{"compound": "Ru₃RhAl₄", "space_group": "P4/mmm, no. 123", "system": "P4/mmm configuration, 50% heteroatomic pairs", "method": "DFT (PBEsol)", "theoretical VBM–CBM gap [eV]": 0.00}
{"compound": "Mo3Nb3CN5", "space_group": "P4mm", "system": "on the lattice of Ta3Nb3CN5", "method": "DFT (PBEsol)", "theoretical VBM–CBM gap [eV]": 0.00}
{"compound": "Mo₂SSe₂Te", "space_group": "P2₁/m, no. 11", "system": "+1.2% biaxial strain parallel to (001)", "method": "HSE06@PBE", "theoretical VBM–CBM gap [eV]": 1.24}
{"compound": "K₂Au₄CdS₄", "space_group": "Ibam, no. 72", "system": "+1% biaxial strain parallel to (010)", "lab value": "unstrained K2Au4CdS4 (orthorhombic): band gap 2.79 eV", "method": "DFT (PBE)", "theoretical VBM–CBM gap [eV]": 1.99}
{"compound": "MnFeTiO₅", "space_group": "Cm, no. 8", "method": "hybrid DFT (HSE06)", "theoretical VBM–CBM gap [eV]": 2.13}
{"compound": "calcium titanate", "space_group": "R3m, no. 160", "lab value": "CaTiO3 (Pnma): band gap 3.6 eV (approximate)", "method": "r²SCAN+rVV10", "theoretical VBM–CBM gap [eV]": 2.57}
{"compound": "orthorhombic calcium fluoride", "lab value": "CaF2 (Fm-3m): optical gap 11.2 eV (VUV reflectance)", "method": "HSE06@PBE", "theoretical VBM–CBM gap [eV]": 9.61}
{"compound": "Ga₂PAs", "space_group": "P3m1, no. 156", "lab value": "Ga2PAs (alloy, F-43m): band gap 2.0 eV (300 K)", "method": "PBE0", "theoretical VBM–CBM gap [eV]": 2.19}
{"compound": "MgZnO₂", "space_group": "R-3m, no. 166", "lab value": "Mg0.5Zn0.5O (alloy): band gap 4.5 eV (film, metastable solid solution)", "method": "HSE06+D3(BJ)", "theoretical VBM–CBM gap [eV]": 4.05}
{"compound": "KSbSe₂", "space_group": "P2/c, no. 13", "method": "HSE06@PBE", "remark": "doubtful: this method may have relaxed the cell to another structure than the given one", "theoretical VBM–CBM gap [eV]": 1.80}
{"compound": "willemite-II silicon nitride", "system": "under 4 GPa pressure", "lab value": "Si3N4 (amorphous) at ambient pressure: band gap 5.0 eV (approximate value)", "method": "GFN1-xTB (tight binding)", "theoretical VBM–CBM gap [eV]": 4.65}
{"compound": "Ta2O5", "space_group": "Cmmm", "lab value": "Ta2O5 (phase not stated): band gap 3.9 eV", "method": "HSE06@PBE", "theoretical VBM–CBM gap [eV]": 3.98}
{"compound": "Zn2SbBr", "space_group": "P3m1", "method": "LAK", "theoretical VBM–CBM gap [eV]": 0.00}
{"compound": "Cd₃HgSe₄", "space_group": "Pm, no. 6", "method": "HSE06+D3(BJ)", "theoretical VBM–CBM gap [eV]": 1.14}
{"compound": "Al₈C₃Sn₃", "space_group": "C2/m, no. 12", "system": "under 2.5 GPa pressure", "method": "DFT (r2SCAN)", "theoretical VBM–CBM gap [eV]": 0.00}
{"compound": "moissanite-6H (silicon carbide)", "system": "-1.2% biaxial strain parallel to (11-20)", "lab value": "unstrained SiC (6H, P63mc): band gap 2.9 eV", "method": "PBE0@PBE", "theoretical VBM–CBM gap [eV]": 3.48}